In the lab, SiC (F-43m) shows a volume of 10.35 Å³/atom (diffraction). 3C-silicon carbide was studied in SCAN, where its V/N equals 10.3 Å3/atom.
InAu (P4/mmm) (uniaxial strain ∥ [001]: +1%) was studied in MACE-MPA-0 (machine-learned potential), where its V/N equals 21.1 Å3/atom.
As measured, AgBr (Fm-3m) has a volume of 24.04 Å³/atom (diffraction). Within GGA-PBEsol, rock-salt silver bromide (Fm-3m) is found to have a V/N of 22.8 Å3/atom.
Within MACE-MPA-0 (machine-learned potential), ordered TiSi0.5Ge1.5 (C222) (-1% (001) biaxial strain) is found to have a V/N of 15.3 Å3/atom.
Within PET-MAD-S 1.6 (machine-learned potential), La3Cs3Si2I4 (Cc) (+0.5% (001) biaxial strain) is found to have a V/N of 44.4 Å3/atom.
Measurements on unstrained CsO2 (I4/mmm) find a volume of 24.55 Å³/atom (diffraction). tetragonal cesium superoxide (I4/mmm) (-2.4% (001) biaxial strain) was studied in r2SCAN meta-GGA, where its V/N equals 22.1 Å3/atom.
Within PBE+D3(BJ), LiCuBr2 (P-4m2) is found to have a V/N of 21.9 Å3/atom.
Within PET-MAD-S 1.6 (machine-learned potential), ilmenite zinc metastannate is found to have a V/N of 11.4 Å3/atom.